Formula  Symmetry  System  Method  Remark  Result  measured
La3NbO7  No. 63  -  MN15  -  calculated electronic band gap 6.3 eV  La3NbO7 (phase not stated): band gap 3.9 eV (powder)
Ba2MgAs2  Cmc21  -  MS1  doubtful: it includes the strain energy of another functional's geometry  formation energy from the elements -1.1 eV atom⁻¹  -
C5H9Br4Hg2NO2  No. 1  in the C5H9Cl4Hg2NO2 lattice  LDA  -  hole effective mass (harmonic mean over directions) 1.380 mₑ  -
NaKMg2BiSb  No. 39  -  r²SCAN  -  formation energy from the elements -0.6 eV atom⁻¹  -
pseudowollastonite-type strontium metasilicate  -  -  PBEsol  -  V/N 15 Å³/atom  volume 14.87 Å³/atom (293 K, diffraction)
Ti2CoAl3  No. 166  -  SevenNet-l3i5 (machine-learned potential)  -  V/N 15 Å³/atom  -
Sr3In2O4Te2  R-3m  at 4.5 GPa  r²SCAN+D3(BJ)  doubtful: it relaxed to a cell whose proportions differ from the given one's by over 8%  V/N 19 Å³/atom  -
Ca2RuIrO6  No. 12  -  mBEEF  -  electronic DOS in a window of about ±0.2 eV centered on the Fermi energy 0.395 states/eV per atom; spin polarization near E_F -9.63 %; max. atomic spin moment m_s 1.362 μB  -